Te in Pm-3m, No. 221 / MS2 / near-Fermi-level density of states (DOS, window half-width ≈ 0.2 eV) 0.558 states/eV per atom
FeGa3 in P42/mnm, No. 136, +1.2% biaxial strain in the (001) plane / DFT (r2SCAN) / lattice parameter a 6.260 Å / unit cell dimension c 6.407 Å / density ρ 7.010 g/cm3 / average distance from each atom to its closest neighbor 2.368 Å / shortest Fe nearest-neighbour distance 2.361 Å / longest Fe bond length in the first coordination shell 2.781 Å [lab value: unstrained FeGa3 (tetragonal, P42/mnm): a = 6.267, c = 6.56 Å (powder XRD)]
Dy3Mn6Al2 in I-42m, No. 121 / DFT (PBE) / atomic volume 17.8 Å3/atom
La3Ti2N3O4 in I-4m2, No. 119, at 8 GPa / DFT (PBE) / calculated VBM–CBM gap 0.98 eV
NaBaNbBiO6 in F-43m / DFT (PBEsol) / near-Fermi-level density of states (DOS, window half-width ≈ 0.2 eV) 0.179 states/eV per atom
K5NaSe3 in P-62m / PBE+D3(BJ) (remark: doubtful: it includes the strain energy of another functional's geometry) / formation energy from the elements -0.96 eV/atom
calcite-type FeBO3 / DFT (PBEsol) / lattice parameter a 4.615 Å / unit cell dimension c 14.37 Å / density ρ 4.311 g/cm3 / average distance from each atom to its closest neighbor 1.509 Å [lab value: a = 4.626, c = 14.493 Å (diffraction), density 4.28 g/cm³ (trigonal, 298 K, X-ray density)]
ZrSnSe2Te2, freestanding sheet / DFT (r2SCAN) / electron work function 5.57 eV
ordered Si0.125Ge0.875 in P-43m, No. 215, -1.5% biaxial strain in the (001) plane / GFN1-xTB (tight binding) / atomic volume 23.7 Å3/atom
Cs3YBr6 in Fm-3m, No. 225, at 6 GPa / WC / calculated direct gap Eg,dir 4.315 eV
RbMg4ScAs4 in P2/m / r²SCAN+rVV10 / calculated direct gap Eg,dir 0.834 eV
ordered Sc0.875Ga0.125N in P2/m, No. 10 / SCAN (remark: doubtful: it includes the strain energy of another functional's geometry) / formation energy from the elements -1.94 eV/atom